Simulation summary

Q: What does rev-vdW-DF2 give for SbBN₂ in Pmmn?
A: The density is 5.692 g/cm³, the mean distance to the nearest neighbour is 1.637 Å, the lattice constant a is 2.712 Å, the lattice constant b is 4.783 Å, the lattice constant c is 7.222 Å and the mean distance from the Sb site to its 3 nearest neighbours is 2.308 Å.

Q: What does GW (G0W0@PBEsol) give for Mo₂SeTe₃ in P3m1?
A: The calculated band gap is 0.71 eV.

Q: What does PET-MAD-S 1.6 (machine-learned potential) give for Cd6SeTe5 in Cmmm?
A: The energy of formation is -0.45 eV per atom.

Q: What does TASK give for Mo₃WS₈ in P6̄m2?
A: The hole mass (harmonic mean over directions) is 0.733 m_e.

Task: estimate the DFT-LDA result for WZrO₅ in I4mm (P = 5 GPa).
Answer: mean electron mass 0.41 electron masses

Task: estimate the MACE-MPA-0 (machine-learned potential) result for In₂Nb₃Ta₃ in Pmm2.
Answer: bulk modulus 115 GPa

Task: estimate the EAM (force field) result for bcc W.
Answer: bulk modulus 308 GPa
Experimentally, it has a bulk modulus of 311 GPa (293 K).

Q: What does RPBE give for IrAl5 in R-3c (+1.6% biaxial strain in the (0001) plane)?
A: The density of states within about 0.4 eV of the Fermi level is 0.457 states/eV per atom, the energy relative to the unstrained cell is 5.322 meV/atom and the mean in-plane stress, positive in tension is 3.324 GPa.

Q: What does PET-OMAD-S+D3(BJ) (machine-learned potential) give for Al4Se3S in P3m1 (-1.5% biaxial strain in the (0001) plane)?
A: The energy relative to the unstrained cell is 3.927 meV/atom and the mean in-plane stress, positive in tension is -1.919 GPa.

Task: estimate the PET-OMat-S (machine-learned potential) result for Zn2SSe in P63mc (+1% biaxial strain in the (0001) plane) (remark: without LO-TO splitting).
Answer: top optical phonon 314 cm⁻¹

Q: What does DFT (PBEsol) give for tetragonal TiPbO₃ in P4mm (+2.4% strain applied along the [001] axis) (remark: doubtful: it relaxed to a cell whose proportions differ from the given one's by over 8%)?
A: The volume is 12.9 Å³ per atom.
Measurements on unstrained TiPbO3 (P4mm) find a volume of 12.66 Å³/atom (90 K, diffraction).

Q: What does PBE+D3 give for InGa5As3Sb3 in Cm?
A: The energy of formation is -0.21 eV per atom.